Calculated properties

When LuZrGe (space group P4/nmm) is calculated with GGA-PBEsol, the logarithmic mean energy of the phonons that couple is 14.2 meV, the London penetration depth without defects is 71 nm, the coherence length without defects is 712 nm, the product of λ and the phonons' mean square energy is 125 meV² and the thermodynamic critical field at 0 K is 5 mT.
We ran r2SCAN+rVV10 on KLiBe₂F₆ (space group No. 79) (gap: HSE06, wavelength: 589, thickness: 500) and found that its calculated Kane energy of the transition across the least direct gap is 0.01 eV.
When YPt₂In (space group No. 225) is calculated with r²SCAN, the volume is 19.3 Å³/atom.
We ran r2SCAN+rVV10 on Pb₃Sb₂Te₆ (space group No. 10) (remark: without LO-TO splitting) and found that its top optical phonon is 147 cm-1.
When NaSH·H2O (space group Cc) is calculated with r²SCAN, the static permittivity is 4.3.
When YAsBr₆ (space group No. 146) is calculated with HSE06+D3, the energy of formation is -1.25 eV/atom.
We ran HSE on BiGaO₃ (space group No. 161) and found that its energy of formation is -1.48 eV/atom.
When scheelite-type PbWO₄ (space group No. 88) (temperature: 300) is calculated with Boltzmann equation in PET-MAD, on a structure that the potential relaxed and DFT didn't, the share of the lattice thermal conductivity that is tunnelling between modes at 300 K by the Boltzmann equation in a learned potential is 26 %, the share of the heat-carrying phonons' scattering that is by four-phonon collisions at 300 K by the Boltzmann equation in a learned potential is 19 % and the free path beyond which half of the heat is carried at 300 K by the Boltzmann equation in a learned potential is 3.2 nm.
When LiCu₂S₂ (space group No. 139) is calculated with r²SCAN, the density is 3.99 g/cm³, the cohesive energy is 3.56 eV/atom and the states at Fermi level is 0.616 per eV per atom.
We ran HSE on Ag₂Te₃ (space group No. 15) and found that its calculated least direct gap is 0.90 eV.
In the lab, ReSi2 (I4/mmm) shows a volume of 12.58 Å³/atom (diffraction). We ran r²SCAN on tetragonal ReSi₂ and found that its volume is 13.1 Å³/atom.
When MgClF (space group P4/nmm) is calculated with r²SCAN, the net moment is 0.00 μB/atom.